r²SCAN gives a sheet of PtTe2 (εxx = +2.25%, other strain components zero, x ∥ shortest lattice vector) an ionization potential (IP) of 4.94 eV. GGA-PBEsol gives SiGe [#51] (+2.4% (100) biaxial strain) a strain-induced change in total energy of 13.70 meV atom⁻¹ and an average in-plane stress (σxx + σyy)/2 (tensile > 0) of 4.143 GPa. RPBE gives L10 MnPt (+2% (001) biaxial strain) (remark: doubtful: the run may have ended in a false, metastable or unconverged electronic or spin state) a density of states within about 0.4 eV of the Fermi energy of 0.502 states/eV per atom and a largest atomic spin magnetic moment of 3.511 μ_B. In the lab, unstrained MnPt (P4/mmm) shows an ordered moment of 4.3 μB (powder, for Mn, 295 K, neutron diffraction). PBE+U gives SrCeO3 [P3m1] (-1.5% biaxial strain in the (0001) plane) a strain-induced change in total energy of 5.320 meV atom⁻¹ and an average in-plane stress (σxx + σyy)/2 (tensile > 0) of -3.700 GPa. PET-MAD-S 1.6 (machine-learned potential) gives Rb2NaBiF6 [P4/mmm] a lowest ω_opt(Γ) (< 0 if imaginary) of -26.46 1/cm. GGA-PBEsol predicts that cubic SrSnO3 [Pm-3m] has a heat of formation of -2.25 eV/atom. GGA-PBEsol predicts that alpha-PbO2-type GeO2 (remark: doubtful) has a hole conductivity effective mass (directional harmonic mean) of 0.785 mₑ. r²SCAN+D3(BJ) predicts that Sb2PI [#156] (under 4.5 GPa) has a volume of 25.9 Å^3/atom. LDA predicts that Ba2AsTaO6 [#123] has a density of states within about 0.2 eV of the Fermi energy of 0.050 states/eV per atom. GGA-PBE gives γ-MoC [#187] a density of states within about 0.2 eV of the Fermi energy of 0.216 states/eV per atom and an average band velocity magnitude at EF of 5.504 10⁵ m/s. PBE+U predicts that Cs2Co2O3 [#62] has a lattice parameter a of 12.43 Å, a cell length b of 6.191 Å and a c lattice constant of 8.409 Å. LDA gives CdCu3S4 [#99] a heat of formation of -0.11 eV/atom. GGA-PBE predicts that Hf3SiSe8 [#12] has a theoretical electronic band gap of 0.00 eV. SCAN gives AgInO2 [#123] a density of states within about 0.2 eV of the Fermi energy of 0.213 states/eV per atom and an average band velocity magnitude at EF of 8.555 10⁵ m/s. GGA-PBEsol predicts that ZnMnTe2 [#47] (+2.25% (010) biaxial strain) has a density of states within about 0.4 eV of the Fermi energy of 0.302 states/eV per atom, a largest atomic spin magnetic moment of 3.850 μ_B, a strain-induced change in total energy of 7.124 meV atom⁻¹ and an average in-plane stress (σxx + σyy)/2 (tensile > 0) of 2.271 GPa. r²SCAN predicts that CdTe (lattice fixed to that of HgTe) (remark: without LO-TO splitting) has a highest-frequency Γ mode without LO–TO splitting of 132 1/cm. Experimentally, unstrained CdTe (F-43m) has a highest zone-centre phonon of 141 cm⁻¹ (Raman scattering). GGA-PBE predicts that In5GaSb6 [C2/m] (+2.4% shear strain between [010] and [001]) (remark: doubtful) has a density of states within about 0.4 eV of the Fermi energy of 0.552 states/eV per atom. vdW-DF gives Ti2PdZn [P4/mmm] (-1% biaxial strain in the (001) plane) a volume of 16.3 Å^3/atom. LDA (VWN) predicts that Y3AsSe3 [#160] has a theoretical electronic band gap of 0.00 eV. GGA-PBEsol predicts that Pd3Ni4 [#166] (moments aligned ferromagnetically) has a total magnetic moment per atom of 0.51 μ_B/atom. GGA-PBE predicts that cubic Laves phase SrIr2 (remark: doubtful: it includes the strain energy of another functional's geometry) has a heat of formation of -0.23 eV/atom. PET-OMat-S (machine-learned potential) gives W3Ag [P2/m] a bulk elastic modulus of 228 GPa. GGA-PBE gives B1 PbTe a theoretical lowest direct band-gap energy E_dir of 0.714 eV. Measurements on PbTe (Fm-3m) find a smallest direct gap of 0.32 eV (rocksalt, 300 K, direct). r²SCAN gives low quartz (SiO2) a single-crystal elastic constant C33 of 106.2 GPa, a single-crystal elastic constant C44 of 59.17 GPa, a Poisson's ratio (Voigt–Reuss–Hill average) of 0.081, a polycrystalline P-wave velocity of 6.039 km s⁻¹, a transverse elastic wave velocity in the polycrystal of 4.077 km s⁻¹ and an elastic Debye temperature θD of 569.0 K. Experimentally, it has a C33 of 107.2 GPa (alpha quartz, single crystal), a C44 of 57.9 GPa (quartz, trigonal, single crystal), a Poisson's ratio of 0.082 (trigonal, 293 K, polycrystal average from single-crystal data), a longitudinal speed of sound of 5970 m/s, or 5.97 km/s (quartz, mean over crystal orientations), a transverse speed of sound of 3850 m/s (quartz, single crystal, 0° Y-cut thickness shear, constant field) and a Debye temperature of 586 K (quartz, single crystal).